Simulation summary

Au1 Rb1 S1 [Pmma] / r2SCAN meta-GGA / volume 31 Å³ per atom; vs experiment: Au1 Rb1 S1 (Cmcm): volume = 29.63 Å³/atom (diffraction)
K2PtP2 [Cmcm] / r2SCAN meta-GGA / volume 25 Å³ per atom
As1 Cd1 Na1 [P4/nmm] / DFT (PBE) / volume 24 Å³ per atom; vs experiment: As1 Cd1 Na1 (Pnma): volume = 22.71 Å³/atom (diffraction)
Au1 Cl6 Cu1 K2 [C2/m] / r2SCAN+rVV10 / volume 25 Å³ per atom